Computed values

In3GaTe2Se2 (space group #22), +2% uniaxial strain along [001], other dimensions held; DFT-HSE06; theoretical band gap: 0.47 eV
β-copper monochloride, -1.5% biaxial strain in the (0001) plane; DFT-PBEsol; lowest ω_opt(Γ) (< 0 if imaginary): 40.15 cm-1
In2GaAlO6 (space group #8); DFT-PBEsol; CBM effective mass: 0.23 m₀
nickel(IV) oxide (NiO2), sheet, -1.5% biaxial strain in its plane; DFT-PBEsol; CBM depth below vacuum: 6.76 eV
AuCu3Sn4 (space group #5), +1% biaxial strain in the (001) plane; PET-MAD-S 1.6 (machine-learned potential); mean atomic volume: 20.0 A^3/atom
lutetium scandium oxide (LuScO3) (space group #160), -1.5% uniaxial strain along [0001]; DFT-PBEsol; mean atomic volume: 12.7 A^3/atom
filled skutterudite EuOs4P12; PBE+U; heat of formation: -0.56 eV/atom
delafossite AgTaN2; MACE-MPA-0+D3(BJ) (machine-learned potential); mean atomic volume: 13.5 A^3/atom
Ga3Al3As5Sb (space group #8), -1% biaxial strain in the (001) plane; mBJ; theoretical E_g (direct): 1.342 eV
Nb2Se3Te (space group #156); PBE+D3(BJ); heat of formation: -0.73 eV/atom
MgSn2O3, sheet, +4% uniaxial strain along a shortest lattice vector, other dimensions held; DFT-r2SCAN; CBM effective mass: 0.84 m₀
MnFePt (space group #42); DFT-PBEsol; total magnetic moment per atom: 0.00 μ_B/atom
Hf (space group P6/mmm); LAK; mean atomic volume: 23.1 A^3/atom [experiment: Hf (P63/mmc): volume = 22.38 Å³/atom (diffraction)]
chromium ditelluride (CrTe2) (space group #205), spins ferromagnetic; LAK (remark: doubtful); mean atomic volume: 28.6 A^3/atom
Nb2AlC MAX phase, at 3 GPa; DFT-PBE (remark: without LO-TO splitting); ω_max(Γ): 642 cm-1
Y5GaN6 (space group P-6m2); DFT-r2SCAN; directionally averaged hole effective mass (harmonic mean): 0.353 m₀; shear modulus (VRH average): 42.33 GPa; E_VRH: 115.1 GPa; Poisson's ratio (Voigt–Reuss–Hill average): 0.359
stannous telluride (SnTe) (space group #166), on the lattice of GeTe; DFT-PBEsol; B_0: 93 GPa [experiment: unstrained SnTe (Fm-3m): bulk modulus = 37.8 GPa (isotropic average of measured elastic constants)]
Zr2WC3 (space group I4/mmm); MACE-MPA-0 (machine-learned potential); shear modulus (VRH average): 200.3 GPa; E_VRH: 495.9 GPa; single-crystal elastic constant C11: 571.8 GPa; single-crystal elastic constant C12: 215.2 GPa; single-crystal elastic constant C13: 153.0 GPa; single-crystal elastic constant C33: 653.9 GPa
SrCa2F6 (space group #164), -3.6% biaxial strain in the (0001) plane, other dimensions held; PBE+D3(BJ); theoretical band gap: 7.57 eV
Fe3CoPdNi (space group #99); DFT-PBEsol; cell length a: 2.623 angstrom; length of lattice vector c: 10.19 angstrom; density ρ: 9.275 g/cm3; average nearest-neighbor distance: 2.472 angstrom
MnRu2CoGe2 (space group #156), on the lattice of MnFe2CoGe2; DFT-PBEsol; average nearest-neighbor distance: 2.402 angstrom; mean Ru-site bond distance (CN = 14): 2.624 angstrom
MgZn3Se2Te2 (space group #156); DFT-PBEsol; density ρ: 5.029 g/cm3; average nearest-neighbor distance: 2.527 angstrom; cell length a: 4.180 angstrom; length of lattice vector c: 27.65 angstrom; mean Zn-site bond distance (CN = 4): 2.543 angstrom
ZrSiC2 (space group R3m), on the lattice of TiSiC2; DFT-PBEsol; average nearest-neighbor distance: 1.888 angstrom; mean Zr-site bond distance (CN = 4): 2.061 angstrom
Pb2TiSnO6 (space group #107), -1% uniaxial strain along [100]; DFT-PBEsol; length of lattice vector c: 8.120 angstrom; density ρ: 8.723 g/cm3; average nearest-neighbor distance: 2.072 angstrom; distance from titanium to the closest atom in its first coordination shell: 1.874 angstrom; longest Ti–X distance (X = first-shell neighbor): 2.071 angstrom; average transverse strain: 0.321 %